Computed values

compound & space group & case & theory & result & experimental value \\
\hline
Cs$_2$CaMn$_2$Te$_4$ & C2/m & +2.4% biaxial strain in the (010) plane & r²SCAN & longest center-to-vertex distance in the Te coordination polyhedron 2.800 angstrom; ε$_⊥$ (normal to the (010) plane) -1.254 % & - \\
SO$_2$ & Aea2 & - & HSE06+D3 & average electron effective mass 2.77 m0 & - \\
Mn$_2$NiIn$_3$ & P4/mmm & - & GGA-PBEsol & average volume per atom 16.0 A^3/atom & - \\
HfGe$_3$O$_8$ & P$\bar{1}$ & P-1 order with 46% unlike pairs & HSE & calculated electronic band gap 4.58 eV & - \\
TaGe & P6$_3$/mmc & - & GGA-PBEsol & lowest Γ-point phonon frequency excluding acoustic modes (imaginary reported as negative) 36.61 cm^-1 & - \\
BaCuSn$_3$ & I4mm & - & SevenNet-l3i5 (machine-learned potential) & formation energy -0.38 eV atom⁻¹ & - \\
SrCd$_2$N$_2$ & P$\bar{3}$m1 & - & HSE & calculated lowest direct bandgap 0.470 eV; directional harmonic mean hole mass ⟨1/m$_h$*⟩⁻¹ 0.184 m0 & - \\
ZrS3 & P21/m & -1.5% uniaxial strain along [001] & HSE06+D3 & calculated electronic band gap 1.99 eV & unstrained ZrS3 (ZrSe3 type, P21/m): optical gap = 2.2 eV (optical absorption) \\
cubic SrNbO$_3$ & - & at 10 GPa & GGA-PBEsol & average volume per atom 12.4 A^3/atom & SrNbO3 (Pnma) at ambient pressure: volume = 13.07 Å³/atom (diffraction) \\
FrKAgAuTe$_2$ & P3m1 & - & r²SCAN & a-axis lattice constant 4.775 angstrom; unit cell dimension c 10.63 angstrom; density ρ 6.502 g/cm3; mean nearest-neighbor separation 3.114 angstrom & - \\
SiSn & P6$_3$mc & - & r²SCAN & Hill-averaged shear modulus G$_H$ 42.41 GPa; Young's modulus (Voigt–Reuss–Hill average) 104.1 GPa; elastic modulus C$_{11}$ 126.8 GPa; elastic modulus C$_{12}$ 37.84 GPa; elastic modulus C$_{13}$ 24.48 GPa & - \\
SrCd$_6$ZnAg$_3$ & Amm2 & at 6 GPa & r²SCAN & longest center-to-vertex distance in the Cd coordination polyhedron 3.394 angstrom; dilatation ΔV/V -7.772 % & - \\